## Tl2MnGeTe4 (space group I-42m)
r²SCAN results
volume: 32 Å³ per atom
expt.: volume = 30.70 Å³/atom (175 K, diffraction)